Task: estimate the PBE result for a Br atom occupying a Se lattice site in tetragonal scandium monoselenide (I4/mmm) (-1.6% biaxial strain in the (001) plane, 1/16 doping).
Answer: unit-cell parameter a 3.810 Å, lattice parameter c 5.527 Å, mean dopant–neighbour distance over the 6 closest atoms 2.902 Å and volumetric strain based on volume per atom 0.508 %

Q: What does PBE give for a Zr atom occupying a Ta lattice site (next to 10 Al and 2 Ta) in orthorhombic Ta$_{3}$Al$_{5}$ (Pmmm) (16.7% Zr-doped, under +1.2% (010) epitaxial strain)?
A: The unit-cell parameter a is 3.909 Å, the unit-cell parameter b is 4.086 Å, the lattice parameter c is 8.397 Å, the mean dopant–neighbour distance over the 12 closest atoms is 2.902 Å and the volumetric strain based on volume per atom is 1.203 %.

Task: estimate the PBEsol result for O substituting for N (site 1 of 2) in Sc2InN3 (Immm) (under +2.4% of biaxial strain in the (001) plane ({110} on the underlying cubic axes), 1 in 15).
Answer: unit-cell parameter a 3.297 Å, unit-cell parameter b 4.648 Å, lattice parameter c 9.476 Å, mean dopant–neighbour distance over the 6 closest atoms 2.356 Å and volumetric strain based on volume per atom 0.180 %

Q: What does PBE+D3(BJ) give for trigonal ordered GaSe$_{0.5}$S$_{0.5}$ (P3m1)?
A: The unit-cell parameter a is 3.694 Å, the lattice parameter c is 15.62 Å, the ρ$_{calc}$ is 4.505 g/cc, the average nearest-neighbor distance ⟨d$_{NN}$⟩ is 2.418 Å and the average interlayer distance d is 7.811 Å.

Q: What does PBE give for orthorhombic calcium zirconate?
A: The unit-cell parameter a is 5.808 Å, the unit-cell parameter b is 8.073 Å, the lattice parameter c is 5.621 Å, the ρ$_{calc}$ is 4.519 g/cc, the average nearest-neighbor distance ⟨d$_{NN}$⟩ is 2.157 Å and the average distance from O to its 3 nearest neighbors is 2.198 Å.
Experiment gives it a = 5.761, b = 8.021, c = 5.594 Å (on the paper's own axes) and a density of 4.621 g/cm³ (perovskite type, X-ray cell volume).

Task: estimate the PBEsol result for P substituting for C in T2-MgAl2C2 (P-3m1) (25% P).
Answer: unit-cell parameter a 3.453 Å, lattice parameter c 6.271 Å, mean dopant–neighbour distance over the 4 closest atoms 2.397 Å and volumetric strain based on volume per atom 13.72 %

Task: estimate the r2SCAN result for orthorhombic In$_{2}$Ga$_{4}$P$_{3}$Sb$_{3}$ (Pmm2).
Answer: unit-cell parameter a 4.172 Å, unit-cell parameter b 12.78 Å and lattice parameter c 5.871 Å

Q: What does PBEsol give for Ge5Si7 (P3m1)?
A: The unit-cell parameter a is 3.900 Å and the lattice parameter c is 19.31 Å.

Task: estimate the PBEsol result for P substituting for O (site 3 of 3) in TlVO3 (Pbcm) (1 in 24).
Answer: unit-cell parameter a 5.442 Å, unit-cell parameter b 10.62 Å, lattice parameter c 5.759 Å, average distance from the dopant atom to the nearest neighboring atom 2.237 Å and volumetric strain based on volume per atom 2.091 %

Q: What does PBEsol give for CaGaGeH (P3m1)?
A: The unit-cell parameter a is 4.101 Å, the lattice parameter c is 4.656 Å, the ρ$_{calc}$ is 4.491 g/cc and the average distance from Ca to its 3 nearest neighbors is 2.385 Å.
Experimentally, it has a = 4.151, c = 4.8 Å (diffraction).

Task: estimate the r2SCAN result for a Hg atom occupying an Al lattice site in tetragonal ordered In$_{0.5}$Ga$_{0.25}$Al$_{0.25}$P (P-4m2) (1/4 substitution).
Answer: unit-cell parameter a 4.009 Å, lattice parameter c 11.53 Å, mean dopant–neighbour distance over the 4 closest atoms 2.542 Å and volumetric strain based on volume per atom 1.251 %

Q: What does r2SCAN give for Au substituting for Pt (6-fold site) in Pt2HgSe3 (P-3m1) (25% Au)?
A: The unit-cell parameter a is 7.561 Å, the lattice parameter c is 5.296 Å, the mean dopant–neighbour distance over the 6 closest atoms is 2.652 Å and the volumetric strain based on volume per atom is 1.494 %.

Q: What does PBE give for a sheet of Sb2SeTe2 (under +1.2% of biaxial strain in its plane)?
A: The unit-cell parameter a is 4.283 Å and the distance between the outermost atomic planes is 7.018 Å.

Q: What does PBEsol give for a Pd atom occupying a Pt lattice site (5-fold site) in orthorhombic MoPt$_{2}$Si$_{3}$ (Pmc2$_{1}$) (12.5% Pd substitution)?
A: The unit-cell parameter a is 3.476 Å, the unit-cell parameter b is 9.160 Å, the lattice parameter c is 5.486 Å, the mean dopant–neighbour distance over the 5 closest atoms is 2.454 Å and the volumetric strain based on volume per atom is -0.174 %.

Q: What does PBE give for tetragonal LaAuAl$_{3}$ (I4mm)?
A: The unit-cell parameter a is 4.388 Å and the lattice parameter c is 10.94 Å.
Measurements on it find a = 4.366 Å (295 K).

Task: estimate the PBEsol result for Sc6GaAlC2 (P4/mmm).
Answer: unit-cell parameter a 4.453 Å and lattice parameter c 8.908 Å